NbHfSe4 (space group P2/m, monoclinic), sheet, thickness 1 layer by MACE-MPA-0 (machine-learned potential) (remark: doubtful: it includes the strain energy of another functional's geometry) -> ΔEf -1.04 eV atom⁻¹
FeB2 (space group Pnma) by WC (remark: doubtful: it includes the strain energy of another functional's geometry) -> ΔEf -0.39 eV atom⁻¹
Al2CS (space group R-3m, rhombohedral) by PBEsol (remark: doubtful: it includes the strain energy of another functional's geometry) -> ΔEf -0.44 eV atom⁻¹
NbTa2TiC4 (space group P2/m, monoclinic) by PBEsol (remark: doubtful: it includes the strain energy of another functional's geometry) -> ΔEf -0.81 eV atom⁻¹
zinc-blende ZnS (space group F-43m, cubic) by LDA (remark: doubtful: it includes the strain energy of another functional's geometry) -> ΔEf -0.94 eV atom⁻¹; vs lab value: formation enthalpy = -206 kJ/mol (298 K, thermochemical tables)
Al5Sb2PAs2 (space group Cm, monoclinic) by r2SCAN (remark: doubtful: it includes the strain energy of another functional's geometry) -> ΔEf -0.46 eV atom⁻¹
NbAs (space group I4_1md, tetragonal) by AM05 (remark: doubtful: it includes the strain energy of another functional's geometry) -> ΔEf -0.74 eV atom⁻¹
Sn2Ge3Si3 (space group R3m, rhombohedral) by PBEsol -> ΔEf 0.10 eV atom⁻¹
CdHgS2 (space group R3m) by PBEsol -> ΔEf -0.43 eV atom⁻¹
Y3ScO6 (space group R3) by PW91 (remark: doubtful: it includes the strain energy of another functional's geometry) -> ΔEf -3.64 eV atom⁻¹
γ-CuI by PET-OMAD-S (machine-learned potential) -> ΔEf -0.25 eV atom⁻¹; vs lab value: formation enthalpy = -67.8 kJ/mol (298.15 K)
GeSb2SeTe3 (space group R3m, rhombohedral) by LDA -> ΔEf -0.15 eV atom⁻¹